First-principles data

HSE predicts that K3Rb2CsTeS2Se3 [P1, no. 1] has a formation energy of -1.01 eV per atom.

PET-MAD-S 1.6 (machine-learned potential) predicts that LuLa3N2Se2F2 [Cm, no. 8] has a formation energy of -2.65 eV per atom.

AM05 predicts that Cs2SF4Cl2 [I4/m, no. 87] has a formation energy of -1.75 eV per atom.

WC gives ScAgGeO4 [I-4, no. 82] a formation energy of -1.90 eV per atom.

r2SCAN+SOC gives CuAsTe [P-3m1, no. 164] a formation energy of -0.02 eV per atom.

PET-OMat-S (machine-learned potential) predicts that Zr2AlSiGe [Imm2] has a formation energy of -0.69 eV per atom.

AM05 predicts that HfZr3Ni2 [P4mm] has a formation energy of -0.28 eV per atom.

r²SCAN gives Pd2Ge [P4/nmm] a formation energy of -0.48 eV per atom.

GGA-PBEsol predicts that the Mg-Sc-Ga compound MgScGa2 [P4/mmm, no. 123] has a formation energy of -0.50 eV per atom.

SevenNet-0 (machine-learned potential) predicts that the Pd-Cd compound PdCd2 [P-3m1, no. 164] has a formation energy of -0.22 eV per atom.

revTPSS predicts that Sn2Al2Se3S [Fmm2, no. 42] (remark: doubtful: it includes the strain energy of another functional's geometry) has a formation energy of -0.65 eV per atom.

LAK predicts that yttrium nickel boride (YNiB2) [Amm2, no. 38] (remark: doubtful: it includes the strain energy of another functional's geometry) has a formation energy of -0.29 eV per atom.

r2SCAN+rVV10 predicts that Pb2HfGeO8 [Pmmm, no. 47] has a formation energy of -1.85 eV per atom.

r²SCAN predicts that the Cd-La-Sn compound CdLaSn [P63/mmc, no. 194] has a formation energy of -0.66 eV per atom.

r2SCAN+D3(BJ) gives InBiSb2Se2Te4 [Pm] a formation energy of -0.28 eV per atom.

LDA+SOC gives magnesium tin selenide (MgSn4Se5) [R-3m, no. 166] (remark: doubtful: it includes the strain energy of another functional's geometry) a formation energy of -0.57 eV per atom.

GGA-PBEsol predicts that the Ti-Ni-Sn compound TiNi2Sn [Fm-3m, no. 225] has a formation energy of -0.49 eV per atom. In experiments on TiNi2Sn (Fm-3m), the formation enthalpy is -187 kJ/mol (298 K, direct reaction calorimetry).

GGA-PBEsol gives GaCuC4P4 [P-43m, no. 215] a formation energy of 1.21 eV per atom.

GGA-PBEsol predicts that lanthanum nickel silicide (LaNiSi2) [R3m, no. 160] has a formation energy of -0.72 eV per atom.

r2SCAN+D3(BJ)-ATM gives barium scandium silver selenide (BaScAgSe3) [Cmcm, no. 63] a formation energy of -1.68 eV per atom.

SG4 gives W5Mo3 [Pm] (remark: doubtful: it includes the strain energy of another functional's geometry) a formation energy of 0.10 eV per atom.

DFT-LDA gives Pb2Sn2S3Te [Amm2] (remark: doubtful: it includes the strain energy of another functional's geometry) a formation energy of -0.45 eV per atom.

r2SCAN-L gives ordered MgS0.2Se0.8 [Immm, no. 71] a formation energy of -1.41 eV per atom.

PET-OMat-S (machine-learned potential) predicts that AlRbGeBr6 [P312, no. 149] has a formation energy of -1.22 eV per atom.